When rhombohedral Cs6OBrCl3 (space group R-3c) is calculated with SevenNet-0 (machine-learned potential), the volume is 42 Å³/atom.

We ran RPBE on a film with its surfaces parallel to the (11-20) planes of InN (~7 Å thick, outermost In replaced by Sc) and found that its calculated band gap is 1.3 eV.

When a neutral S vacancy defect (Vac_{S}) in a sheet of TaS2 (supercell of 36 atoms) is calculated with LDA (remark: doubtful), the work function is 5.4 eV.

When the (001) surface of Ti3CN2 (space group Immm) (4.5 Å film) is calculated with GGA-PBEsol, the density of states within about 0.2 eV of the Fermi level is 0.306 states/eV per atom.

We ran optB88-vdW on a sheet of ZrSnS4 (space group P2/m) (1 layer) and found that its formation energy is -1.1 eV/atom.

When inverse Heusler AlCoMn2 is calculated with GGA-PBEsol (remark: doubtful), the volume is 11 Å³/atom.

We ran PET-OMat-S+D3(BJ) (machine-learned potential) on Ag incorporated on the Mg sublattice (Ag_{Mg}) in β-MgCl2 (substituted fraction x = 1/9) and found that its substitution energy is 4.8 eV.

When zinc-blende MgTe is calculated with PBE0, the calculated band gap is 3.8 eV. Experiment gives MgTe (F-43m) a band gap of 3.5 eV (quoted in the Experimental column of Table 1).

When BaSr2Sn3O9 (space group P-3m1) is calculated with r²SCAN, the formation energy is -2.5 eV/atom.

When a neutral Se vacancy defect (Vac_{Se}) in alpha-In2CdSe4 (28-atom simulation cell, with respect to the elemental phases) is calculated with SevenNet-l3i5 (machine-learned potential), the formation energy is 2.0 eV.

We ran LDA on PbSnSSe (space group Pmm2) (remark: doubtful: it includes the strain energy of another functional's geometry) and found that its formation energy is -0.5 eV/atom.

When the (100) facet of monoclinic Ti5ZrN6 (space group C2/m) (19.2 Å thick layer) is calculated with r²SCAN+rVV10, the surface energy is 2.1 J/m2.